Simulation summary

## PtNi₃Al₄ in #123, -4.5% strain along the [110] axis, no transverse cell relaxation
DFT-PBEsol results
⟨d_NN⟩: 2.429 Å
shortest bond length from Al to its first coordination sphere: 2.407 Å
maximum first-shell bond length around aluminum: 2.830 Å

## HfPtSe₄ in #164, -2.25% (0001) biaxial strain
rev-vdW-DF2 results
strain perpendicular to the (0001) plane: 2.147 %

## InN
PET-OMat-S (machine-learned potential) results
modulus of rigidity (Hill average): 55.64 GPa
E_Hill: 144.4 GPa
elastic tensor component C11: 198.5 GPa
elastic tensor component C12: 84.22 GPa
elastic tensor component C13: 76.80 GPa
elastic tensor component C33: 198.6 GPa
experiment: C12 104 GPa (wurtzite, 300 K); InN (P63mc): C11 225 GPa (film, grazing-incidence inelastic x-ray scattering), C13 108 GPa (film, grazing-incidence inelastic x-ray scattering), C33 265 GPa (film, grazing-incidence inelastic x-ray scattering)

## CdGeP₂ in #160, (0001) biaxial strain, ε_∥ = +3%, ε_⊥ = 0
DFT-PBEsol results
⟨d_NN⟩: 2.401 Å
shortest bond length from Ge to its first coordination sphere: 2.278 Å
maximum first-shell bond length around germanium: 2.544 Å

## MoNiSiGe in Pmm2
PET-OMat-S (machine-learned potential) results
lowest zone-center optical phonon frequency (negative if imaginary): 31.42 cm^-1

## MoAg in #65, under uniaxial strain of +2% in the [001] direction
DFT-PBE results
mean density of states in a window of roughly ±0.2 eV centred on E_F: 0.681 states/eV per atom
average Fermi velocity: 5.568 10⁵ m/s

## ordered Sc₀.₅In₀.₅N in #156
DFT (r2SCAN) results
mean atomic volume: 15.0 A^3/atom

## Na2MnCoAs2 in P-4m2
WC results
remark: doubtful
net magnetization: 0.27 Bohr magnetons per atom

## Mo₆PbS₈ Chevrel phase, -3% (0001) biaxial strain
GFN1-xTB (tight binding) results
mean density of states in a window of roughly ±0.4 eV centred on E_F: 0.593 states/eV per atom
E_strain: 16.68 meV atom⁻¹
mean in-plane stress (negative in compression): -4.676 GPa

## Co₆ZrSiGe₅ in #187, under uniaxial strain of +0.5% in the [1-100] direction
DFT-PBEsol results
mean atomic volume: 12.7 A^3/atom

## LaAsP₂ in #12, +3% (010) biaxial strain
DFT-PBE results
mean density of states in a window of roughly ±0.2 eV centred on E_F: 0.460 states/eV per atom
E_strain: 15.66 meV atom⁻¹
mean in-plane stress (negative in compression): 3.614 GPa

## Tl₂MnGaF₇ in #74
PBE+U results
formation energy from the elements: -2.66 eV/atom

## Sn₂GeC in #115, +2% (001) biaxial strain
DFT-PBEsol results
remark: doubtful
mean density of states in a window of roughly ±0.2 eV centred on E_F: 0.140 states/eV per atom

## ordered Zr₀.₇₅Ti₀.₂₅O₂ in #121
DFT-PBE results
remark: doubtful
electron effective mass m*: 2.77 m₀

## ordered Si₀.₅Ge₀.₁₂₅Sn₀.₃₇₅ in #3, -2% (001) biaxial strain
DFT (r2SCAN) results
unit-cell edge length a: 5.749 Å
cell parameter along the b axis: 5.804 Å
lattice parameter c: 5.974 Å
density ρ: 4.508 g/cm^3
⟨d_NN⟩: 2.468 Å
shortest bond length from Sn to its first coordination sphere: 2.562 Å

## Gd2AgSiP in Cmc21
PBE+U results
net magnetization: 0.00 Bohr magnetons per atom

## Mn2FeCo9 in P4/mmm
DFT-PBEsol results
remark: doubtful: it includes the strain energy of another functional's geometry
formation energy from the elements: 0.10 eV/atom

## LiNbO3-type MgTiO₃ in #161
DFT-PBE results
hole conductivity effective mass (directional harmonic mean): 1.847 m₀

## chalcopyrite ZnSnAs2 in I-42d
HSEsol results
calculated smallest direct gap: 0.616 eV
experiment: band gap 0.73 eV

## V₃S₄Se₂ in #164
hybrid DFT (HSE06) results
calculated E_gap: 0.00 eV

## Rb₃Cr₅O₉ in #157
PBE+U results
largest single-site spin moment (m_max): 3.110 μ_B

## NiCu₃Al₃ in #8, under uniaxial strain of -0.75% in the [010] direction
DFT-PBEsol results
mean density of states in a window of roughly ±0.2 eV centred on E_F: 0.242 states/eV per atom
E_strain: 0.068 meV atom⁻¹
uniaxial tensile stress (negative in compression): 0.062 GPa

## Pd₅Ni₃Cu₂C₂ in #216
DFT-PBE results
formation energy from the elements: 0.28 eV/atom

## Zn2SSe in P3m1, +3% biaxial strain in the (0001) plane
DFT-PBEsol results
unit-cell edge length a: 4.002 Å
lattice parameter c: 18.73 Å
density ρ: 4.636 g/cm^3
⟨d_NN⟩: 2.380 Å
shortest bond length from S to its first coordination sphere: 2.325 Å
maximum first-shell bond length around sulfur: 2.406 Å

## VTaNb2N4 in P3m1, P3m1 order with 14% unlike pairs
PET-OMat-S (machine-learned potential) results
formation energy from the elements: -1.14 eV/atom

## B20 MnSi in P213, -2.4% uniaxial strain along [110]
DFT (LDA) results
net magnetization: 0.48 Bohr magnetons per atom
experiment: unstrained MnSi (B20, P213): saturation moment per atom 0.2 μB (spontaneous moment per Mn; helimagnetic in zero field)

## BaS₂ in #64
r2SCAN+D3(BJ) results
density ρ: 3.709 g/cm^3
⟨d_NN⟩: 2.461 Å
unit-cell edge length a: 16.42 Å
cell parameter along the b axis: 9.389 Å
lattice parameter c: 9.359 Å
min. NN distance for Ba: 3.148 Å
experiment: BaS2 (YbS2 type, C2/c): density 3.84 g/cm³ (single crystal, X-ray density, X-ray diffraction)

## stannite Cu2ZnGeSe4 in I-42m, on the lattice of Cu2ZnSnSe4
DFT-PBE results
calculated E_gap: 0.00 eV
experiment: unstrained Cu2ZnGeSe4 (tetragonal): band gap 1.63 eV

## Bi2AlGaO6 in R3
DFT-PBE results
remark: doubtful: it includes the strain energy of another functional's geometry
formation energy from the elements: -1.73 eV/atom

## BaTaNO2 in P4/mmm
DFT (LDA) results
remark: doubtful: it includes the strain energy of another functional's geometry
formation energy from the elements: -2.69 eV/atom

## NiS in #225
DFT-PBEsol results
density ρ: 5.976 g/cm^3
⟨d_NN⟩: 2.327 Å
unit-cell edge length a: 4.655 Å
mean bond length between the S site and its 6 nearest neighbours: 2.327 Å
experiment: NiS (phase not stated): density 5.5 g/cm³ (298 K, hexagonal)

## W3ReS2Se6 in Pm, +1.5% biaxial strain in the (001) plane
PBE+D3(BJ) results
maximum first-shell bond length around sulfur: 2.430 Å
strain perpendicular to the (001) plane: -0.696 %